{"formula": "YPdAl₅", "sg": "#123", "xc": "BLYP", "V/N [Å³ per atom]": 19.3}
{"formula": "ordered YHf₀.₅Ti₁.₅Ir₂", "sg": "#21", "xc": "PET-OMat-S (machine-learned potential)", "V/N [Å³ per atom]": 20.0}
{"formula": "NaLi2Nb3O6", "sg": "Cm", "xc": "GAM", "V/N [Å³ per atom]": 10.5}
{"formula": "β-Sn", "sg": "#141", "case": "-2% equibiaxial strain in (110)", "xc": "PBEsol+D3(BJ)", "V/N [Å³ per atom]": 25.2, "experiment": "unstrained Sn (I41/amd): volume 27.06 Å³/atom (298 K, diffraction)"}
{"formula": "Ti₄NbCo₅", "sg": "#123", "case": "external pressure of 3 GPa", "xc": "PBEsol", "V/N [Å³ per atom]": 12.6}
{"formula": "Mo2W5", "sg": "R-3m", "xc": "PBEsol", "V/N [Å³ per atom]": 15.6}
{"formula": "Sc2MnRu2Sn", "sg": "C2/m", "xc": "HSE06", "V/N [Å³ per atom]": 16.9}
{"formula": "CsSnGaF6", "sg": "P1", "case": "-2.4% uniaxial strain along [001]", "xc": "r²SCAN", "remark": "doubtful", "V/N [Å³ per atom]": 18.0}
{"formula": "Pb₂TeBr₂", "sg": "#166", "xc": "LDA", "V/N [Å³ per atom]": 32.7}
{"formula": "Ga₃AlN₃As", "sg": "#160", "xc": "r²SCAN", "V/N [Å³ per atom]": 13.6}
{"formula": "Re₃Al₂Si₄", "sg": "#5", "xc": "PBEsol", "V/N [Å³ per atom]": 13.3}
{"formula": "Li2ScGaTe4", "sg": "I-4", "xc": "r2SCAN+D3(BJ)-ATM", "V/N [Å³ per atom]": 31.4}
{"formula": "B2 VFe", "xc": "r²SCAN", "remark": "doubtful", "V/N [Å³ per atom]": 12.6, "experiment": "volume 12.32 Å³/atom (diffraction)"}
{"formula": "ordered In₀.₅Al₀.₅Sb", "sg": "#156", "xc": "PET-MAD-S 1.6 (machine-learned potential)", "V/N [Å³ per atom]": 32.1}
{"formula": "pyrite TiO₂", "xc": "mBEEF", "V/N [Å³ per atom]": 9.6, "experiment": "TiO2 (P42/mnm): volume 10.39 Å³/atom (300 K, diffraction)"}
{"formula": "CsRbPdS₂", "sg": "#44", "xc": "HSE06", "V/N [Å³ per atom]": 28.1}
{"formula": "MoGeP", "sg": "P4/nmm", "xc": "HISS", "V/N [Å³ per atom]": 14.6}
{"formula": "Li₂LuBiTe₄", "sg": "#10", "xc": "r2SCAN+D3(BJ)+SOC", "V/N [Å³ per atom]": 28.2}
{"formula": "Ge2LaNbO6", "sg": "R3", "xc": "r2SCAN+rVV10", "V/N [Å³ per atom]": 14.1}
{"formula": "Bi₂O₃", "sg": "#167", "xc": "r2SCAN+D4", "V/N [Å³ per atom]": 15.9, "experiment": "Bi2O3 (P-421c): volume 16.88 Å³/atom (diffraction)"}
{"formula": "SiSn", "sg": "Imm2", "case": "at 2 GPa", "xc": "r²SCAN", "V/N [Å³ per atom]": 27.7}
{"formula": "NaMoCl₆", "sg": "#148", "case": "+2% uniaxial strain parallel to [0001]", "xc": "PBEsol", "V/N [Å³ per atom]": 25.0}
{"formula": "MgZn₂S₂Te", "sg": "#44", "xc": "BEEF-vdW", "V/N [Å³ per atom]": 24.5}
{"formula": "ordered In₀.₅Ga₀.₅As₀.₇₅Sb₀.₂₅", "sg": "#156", "xc": "PET-OMAD-S (machine-learned potential)", "V/N [Å³ per atom]": 26.9}
{"formula": "PdAuIn2", "sg": "Immm", "xc": "optPBE-vdW", "V/N [Å³ per atom]": 19.8}
{"formula": "Co3CuAl2", "sg": "P4mm", "case": "+1.5% biaxial strain in the (001) plane", "xc": "HSE06", "V/N [Å³ per atom]": 12.8}
{"formula": "K₂NaSbS₂Se₂", "sg": "#42", "xc": "PBEsol", "V/N [Å³ per atom]": 27.6}
{"formula": "stannite Cu₂HgSiTe₄", "sg": "#121", "xc": "r²SCAN", "V/N [Å³ per atom]": 28.0}
{"formula": "AlNi", "sg": "#166", "xc": "CHGNet 0.3.0 (machine-learned potential)", "V/N [Å³ per atom]": 12.5, "experiment": "AlNi (Pm-3m): volume 11.96 Å³/atom (diffraction)"}
{"formula": "Ag2HgGeTe2S2", "sg": "C2", "xc": "HSE06", "V/N [Å³ per atom]": 27.4}
{"formula": "ZrNbMo", "sg": "P3m1", "xc": "PET-OMAD-S (machine-learned potential)", "V/N [Å³ per atom]": 17.8}
{"formula": "La₃AuGa₂", "sg": "#123", "xc": "LDA", "V/N [Å³ per atom]": 24.7}